Task: estimate the DFT-LDA result for tetragonal Al₂As₃Ga in I-4m2, no. 119.
Answer: calculated direct band gap 1.254 eV

When MoP (P-6m2) at ambient pressure is measured, the volume is 14.35 Å³/atom (diffraction).
Q: What does DFT (PBEsol) give for hexagonal MoP (molybdenum phosphide) in P-6m2, no. 187 (at p = 8 GPa)?
A: The V/N is 13.7 Å³/atom.

Task: estimate the DFT (PBEsol) result for L12 LaTl3 in Pm-3m.
Answer: V/N 27.5 Å³/atom

Q: What does DFT (PBEsol) give for tetragonal CdS₂Zn in P-4m2, no. 115 (-2.4% (001) biaxial strain)?
A: The bulk modulus B is 75 GPa.

Q: What does DFT-LDA give for C15 HfNi₂?
A: The bulk modulus B is 215 GPa.

Task: estimate the DFT (PBEsol) result for cubic HfPt₂Sn in Fm-3m, no. 225.
Answer: D(E) averaged from about 0.2 eV below to about 0.2 eV above EF 0.509 states/eV per atom, mean Fermi speed 6.471 10⁵ m/s, C11 169.9 GPa, C12 180.7 GPa and C44 49.42 GPa

Experiment gives unstrained GaAs (F-43m) a density of 5.32 g/cm³ (semi-insulating).
Q: What does DFT (PBEsol) give for zincblende gallium arsenide in F-43m, no. 216 (uniaxially strained by -0.5% along [110])?
A: The mass density is 5.302 g/cm^3, the avg. NN distance rNN is 2.449 Å, the distance from arsenic to the closest atom in its first coordination shell is 2.449 Å, the longest center-to-vertex distance in the As coordination polyhedron is 2.452 Å and the average transverse strain is 0.110 %.

Q: What does r2SCAN meta-GGA give for TiAgGa2 in P3m1?
A: The mass density is 7.222 g/cm^3, the avg. NN distance rNN is 2.809 Å, the a is 2.926 Å, the c-axis lattice parameter is 9.154 Å and the mean distance d_avg of the 12 nearest atoms from the Ga site is 2.875 Å.